DFT (PBEsol) run on AgMnInTe3 [#8], spiral order, spins rotating in 120° steps finished: net magnetization = 0.00 μ_B/atom
DFT (r2SCAN) run on ordered MnGe0.5Sn0.5 [#123] (remark: not the ground state) finished: net magnetization = 1.34 μ_B/atom
PBEsol+SOC run on Co2LiSi [#225], keeping the Co2FeSi lattice finished: net magnetization = 0.00 μ_B/atom
DFT (r2SCAN) run on NpIr2Si2 [#129], uniaxial strain ε = +0.75% along [001] (remark: not the ground state) finished: net magnetization = 0.73 μ_B/atom
DFT (r2SCAN) run on U2Cu4As5 [#139] finished: net magnetization = 0.39 μ_B/atom
DFT (r2SCAN) run on MnCo5Al6 [Cmmm] finished: net magnetization = 0.46 μ_B/atom
DFT (PBEsol) run on Mn2AgAl3 [P4/mmm], -4.5% uniaxial strain along [001] finished: net magnetization = 0.62 μ_B/atom
DFT (r2SCAN) run on Pt10NiPd [Cm] (remark: doubtful) finished: net magnetization = 0.16 μ_B/atom
r²SCAN+SOC run on Y2CoCu [#123] (remark: not the ground state) finished: net magnetization = 0.18 μ_B/atom
DFT-LDA run on Cr3Al4 [#139], (001) plane strained biaxially by -1.6% finished: net magnetization = 0.25 μ_B/atom
MGGAC run on Fe4IrAl5 [#123], (001) plane strained biaxially by +0.8% finished: net magnetization = 0.77 μ_B/atom
hybrid DFT (HSE06) run on Mn2Pd4InSb [#166] finished: net magnetization = 1.15 μ_B/atom
hybrid DFT (HSE06) run on Mn2Ga5 [#127], biaxially strained by +3.6% in the (110) plane, cell otherwise fixed finished: net magnetization = 0.99 μ_B/atom; vs lab value: unstrained Mn2Ga5 (P4/mbm): saturation moment per atom = 0.3871 μB (magnetisation measurement)
DFT (PBEsol) run on Hf2MoCo6Al3 [P4/mmm], +3.6% biaxial strain in the (001) plane, other dimensions held finished: net magnetization = 0.37 μ_B/atom
AM05 run on Rh2CoIn [I4/mmm] finished: net magnetization = 0.65 μ_B/atom
DFT (r2SCAN) run on MnFeCo4Ga2 [R3m], +3.6% biaxial strain in the (11-20) plane, other dimensions held finished: net magnetization = 1.32 μ_B/atom
TM run on Mn2CuGa [#123] finished: net magnetization = 1.43 μ_B/atom
PBEsol+SOC run on VSb3S8 [R-3m] finished: net magnetization = 0.11 μ_B/atom
DFT (PBEsol) run on PbLaFeSnO6 [#7] (remark: not the ground state) finished: net magnetization = 0.50 μ_B/atom
HSEsol run on Ba2Mg4CoPt [#6] finished: net magnetization = 0.20 μ_B/atom
B3PW91 run on MnC2N2S2 [#12], spin-parallel state finished: net magnetization = 0.71 μ_B/atom
DFT (r2SCAN) run on Ru7Ge3Si [P-6m2] finished: net magnetization = 0.31 μ_B/atom
SOGGA run on Cs2CrClBr5 [I4mm], -1.2% biaxial strain in the (001) plane finished: net magnetization = 0.23 μ_B/atom
AM05 run on PuNi3 [Pm-3m] (remark: doubtful) finished: net magnetization = 1.08 μ_B/atom